Simulation summary

[r2SCAN] monoclinic Sc₄Mg₃Si₂ (P2/m, monoclinic): bulk modulus = 60 GPa
[r²SCAN+rVV10] Pb2LuTaO6 (Pnma): computed band gap = 3.1 eV
[r²SCAN+U] Li2Fe2Mo3O12 (Pbcn): formation energy = -2.0 eV/atom
[r²SCAN+rVV10] Ca2AuN (Cmcm), neutral N vacancy, N-rich: formation energy = 1.5 eV
[PBEsol] Ti9Si5Te2 (P21/c): volume = 16 Å³/atom
[RPBE] YPd4AgHg (Cmmm), (010) surface: adsorption energy of O by RPBE = 2.77 eV
[r²SCAN+rVV10] orthorhombic BaDyCuTe₃ (Cmcm, orthorhombic): shear modulus = 22 GPa, Young's modulus = 56 GPa
[HSE06] AlGeS (R-3m): computed band gap = 1.0 eV
[r²SCAN+rVV10] orthorhombic zinc silicon nitride(010) surface (Pna2₁, orthorhombic): surface energy = 2.5 J/m2
[HSE06] trigonal Rb₃Na(TeO₃)₂ (P3̄, trigonal): computed least direct gap = 5.09 eV
[r2SCAN] orthorhombic YGa (Cmcm, orthorhombic): formation energy = -0.8 eV/atom; vs measured: formation enthalpy = -140 kJ/mol (powder, high-temperature direct synthesis calorimetry)
[SCAN] MoO3 (I23): net magnetic moment = 0.0 μB/atom
[r2SCAN] alpha-stannous oxide (P4/nmm, tetragonal): computed least direct gap = 2.36 eV, computed band gap with spin-orbit coupling = 0.36 eV; vs measured: smallest direct gap = 2.5 eV, band gap = 0.7 eV (indirect, approximate)
[r2SCAN] Lu2Co3Ga (P63/mmc): shear modulus = 50 GPa, Young's modulus = 132 GPa
[r2SCAN] orthorhombic PrMnNi₄ (Cmmm, orthorhombic): volume = 15 Å³/atom
[the study of adsorption in BEEF-vdW (on RPBE's structures)] Pd6InSnB (F-43m), (111) surface, slab: large: spread of the adsorption energy of H over BEEF-vdW's ensemble = 0.12 eV, spread of the adsorption energy of S over BEEF-vdW's ensemble = 0.26 eV, spread of the adsorption energy of H less that of S over BEEF-vdW's ensemble = 0.18 eV